First-principles data

| Compound | Symmetry | Case | Theory | Remark | V/N [A^3/atom] | experiment |
|---|---|---|---|---|---|---|
| Li₂AgIn | F4̄3m | - | DFT-PBE | - | 18.0 | volume 17.74 Å³/atom (diffraction) |
| ordered Ta₀.₅Nb₀.₅S₄ | P422 | - | DFT-PBE | - | 19.0 | - |
| Sr₂Mn₂ZnPb₃ | I4mm | - | SevenNet-0 (machine-learned potential) | - | 29.4 | - |
| SnCO₄ | C2 | - | DFT (LDA) | - | 16.0 | - |
| Cd5Zn3SSe7 | R3m | -1.2% biaxial strain in the (0001) plane | Stillinger-Weber (force field) | - | 24.9 | - |
| ScAl₂N₃ | P3m1 | - | DFT-PBE | - | 12.0 | - |
| HfZrN2 | Pmmn | - | DFT-PBEsol | - | 11.6 | - |
| AuTlSe₂ | I4̄m2 | - | r2SCAN+D4 | - | 25.4 | - |
| LaMnRuSi₂ | I4̄m2 | uniaxial [100] strain of +1.5% | DFT-PBEsol | - | 17.2 | - |
| ordered Ge₀.₁₂₅Si₀.₈₇₅ | P4̄m2 | - | revPBE | - | 21.1 | - |
| YF3 | P-3m1 | at 12 GPa | DFT-PBEsol | - | 12.8 | YF3 (Pnma) at ambient pressure: volume 11.95 Å³/atom (diffraction) |
| ZnCrTe₂ | Pmmm | - | DFT-PBEsol | not the ground state | 22.2 | - |